crystal	symmetry	case	functional	remark	result	experimental value
Zr2CSn MAX phase	-	+0.75% biaxial strain in the (0001) plane	r2SCAN	-	volume per atom 18.3 Å^3/atom	-
CaFCl	F-43m	-	LDA	-	mass density 2.879 g/cm^3; ⟨dNN⟩ 2.606 angstrom; length of lattice vector a 6.019 angstrom; mean distance d_avg of the 8 nearest atoms from the Ca site 2.606 angstrom	-
chalcopyrite CuInS2	I-42d	+1% biaxial strain in the (001) plane	PBE	-	volume per atom 22.0 Å^3/atom	unstrained CuInS2 (I-42d): volume 21.04 Å³/atom (diffraction)
ReWS4	-	sheet, +0.5% biaxial strain in its plane	MS2	-	near-Fermi-level density of states (DOS, window half-width ≈ 0.2 eV) 0.477 states/eV per atom	-
barium titanate	Amm2, orthorhombic	at 10 GPa	MACE-MPA-0 (machine-learned potential)	-	volume per atom 12.5 Å^3/atom	BaTiO3 (Amm2) at ambient pressure: volume 12.87 Å³/atom (diffraction)
T′-La2CuO4	I4/mmm	+3.6% uniaxial strain along [110], other dimensions held	PBEsol	doubtful	near-Fermi-level density of states (DOS, window half-width ≈ 0.2 eV) 0.139 states/eV per atom; uniaxial stress (+ tensile, − compressive) 9.857 GPa	-
h-boron nitride	-	-	HSE06@PBE	-	calculated VBM–CBM gap 4.82 eV	band gap 5.95 eV (hexagonal, single crystal, direct, estimated from experiment)
ordered W0.75Mo0.25N	P3m1, trigonal	-	PET-OMat-S (machine-learned potential)	-	volume per atom 11.9 Å^3/atom	-